Simulation summary

Calculations on La2RuScO6 (space group P4/mmm) (at 3 GPa) with GGA-PBEsol (remark: doubtful) yield a maximum site-projected spin moment of 0.461 Bohr magnetons.

Calculations on manganese(II) telluride (MnTe) (space group P6<sub>3</sub>/mmc, #194) with r2SCAN meta-GGA yield a maximum site-projected spin moment of 4.132 Bohr magnetons. When it is measured, the ordered moment is 4.8 μB (hexagonal NiAs type, for Mn, neutron diffraction).

Calculations on cerium monoxide (CeO) (space group R3m, #160) with GGA-PBEsol (remark: not the ground state) yield a maximum site-projected spin moment of 0.840 Bohr magnetons.

With LDA+U, we obtain for copper manganese oxide (CuMnO<sub>2</sub>) (space group P-1, #2) a maximum site-projected spin moment of 3.735 Bohr magnetons. Experiment gives it an ordered moment of 3.05 μB (triclinic, magnetically ordered, powder, for Mn, earlier neutron diffraction).

With GGA-PBE, we obtain for potassium chromium fluoride (K<sub>3</sub>CrF<sub>7</sub>) (space group P4/mbm, #127) (antiferromagnetic order between adjacent (100) planes) a maximum site-projected spin moment of 1.876 Bohr magnetons and a ΔE vs. ferromagnetic start of -0.14 meV per Cr atom.

Calculations on LiMnOF<sub>3</sub> (space group P2<sub>1</sub>, #4) with PBE+U yield a maximum site-projected spin moment of 3.130 Bohr magnetons.

With GGA-PBE, we obtain for scandium vanadium silicide (Sc<sub>2</sub>V<sub>3</sub>Si<sub>3</sub>) (space group Amm2, #38) a maximum site-projected spin moment of 0.300 Bohr magnetons.

With WC, we obtain for hafnium niobium titanium oxide (HfNbTi<sub>2</sub>O<sub>8</sub>) (space group C2/m, #12) a maximum site-projected spin moment of 0.231 Bohr magnetons.